tetragonal SnSi9 in I-4m2, uniaxially strained by +0.5% along [001] / GFN1-xTB (tight binding) / theoretical energy gap 0.3 eV
InSe (indium monoselenide), 2D form / PBE+D3(BJ) / average in-plane Young's modulus Y_2D 48.11 N/m
trigonal MgCdZn2S4 in P3m1, (0001) biaxial strain, ε = +0.75% / WC / theoretical lowest direct bandgap 1.716 eV
tetragonal Rb2TaNbO6 in P4/mmm, shear strain of +1.8% between the [110] and [001] directions / PBE / theoretical energy gap 1.5 eV
trigonal YAl4BN6 in P3m1, 3 GPa / revPBE (remark: doubtful) / electron effective mass 1.92 m_0
ilmenite-type MnNiO3, uniaxially strained by +1.5% along [1-100] / PBE (remark: not the ground state) / highest spin magnetic moment among all atomic sites 2.911 μ_B / strain energy E_s 1.489 meV per atom / uniaxial stress (tension positive) 3.468 GPa; vs measured: unstrained MnNiO3 (R-3): ordered moment 2.2 μB (for Mn, neutron diffraction)
hexagonal Hf2Al3C4 in P6_3/mmc, shear strain of +5.4% between the [0001] and [1-100] directions / r2SCAN+SOC / electronic density of states near the Fermi level (within about 0.4 eV) 0.096 states/eV per atom
monoclinic CuGaSe2 (copper gallium diselenide) in Cm / PBE / average volume per atom 24 Å3/atom; vs measured: CuGaSe2 (I-42d): volume 21.76 Å³/atom (293 K, diffraction)
4H-Cu in P63/mmc / PET-OMAD-S (machine-learned potential) (remark: without LO-TO splitting) / top zone-centre optical mode 256 cm^-1
tetragonal Ni2RuCuAl2 in P-4m2 / PBEsol / a-axis lattice constant 4.120 angstrom / c 5.216 angstrom / density 6.300 g cm⁻³ / nearest-neighbor distance averaged over all atoms 2.393 angstrom / minimum first-shell coordination distance d_min of Ni 2.402 angstrom / largest Ni–ligand distance in the first coordination shell 2.919 angstrom
monoclinic NbGeO4 in Pc, at the lattice parameters of NbZrO4 / PBE / electronic density of states near the Fermi level (within about 0.4 eV) 0.275 states/eV per atom
orthorhombic TaNb2C3 in Amm2 / PBEsol / electronic density of states near the Fermi level (within about 0.2 eV) 0.798 states/eV per atom
h-BN-type magnesium oxide / GW (G₀W₀@PBE) / theoretical energy gap 5.5 eV; vs measured: MgO (phase not stated): band gap 7.8 eV (bulk value, approximate)
tetragonal CoNiO2 in P4/mmm / PBE (remark: not the ground state) / electronic density of states near the Fermi level (within about 0.2 eV) 1.281 states/eV per atom / average electron speed at the Fermi level 1.574 10⁵ m/s / spin polarization near the Fermi level -57.83 % / highest spin magnetic moment among all atomic sites 2.384 μ_B
hexagonal MoNb2CN2 in P-6m2 / MACE-MPA-0 (machine-learned potential) (remark: without LO-TO splitting) / top zone-centre optical mode 602 cm^-1
tetragonal Sr2TiSnO6 in I4/m, (001) biaxial strain, ε = -2.4% / PBE / electron effective mass 0.63 m_0
orthorhombic W2AlN3 in Immm, 8 GPa / PBEsol / average volume per atom 9 Å3/atom
orthorhombic CaCdAsBr in Pmm2, 1 GPa / PW91 / theoretical energy gap 1.1 eV
Cd4CoSe5 in R3m, at 2 GPa / PBEsol / a-axis lattice constant 4.127 angstrom / c 51.57 angstrom / density 5.916 g cm⁻³ / nearest-neighbor distance averaged over all atoms 2.517 angstrom / average Co-site bond length (4 nearest neighbors) 2.402 angstrom
MoSeTe, 2D form / LDA / theoretical energy gap 1.4 eV
cubic ThLa in Pm-3m / PET-OMat-S (machine-learned potential) (remark: without LO-TO splitting) / top zone-centre optical mode 75 cm^-1
Ga4Al2P5As in Pmm2, -0.5% uniaxial strain along [010] / GFN1-xTB (tight binding) / average volume per atom 22 Å3/atom
Ti in Im-3m / PBE (remark: doubtful: the cell is unstable against strain in DFT) / elastic stiffness c11 92.45 GPa / elastic stiffness c12 113.6 GPa / elastic stiffness c44 41.19 GPa
GeSi2C2 in R3m, at 3 GPa / LDA / theoretical energy gap 0.0 eV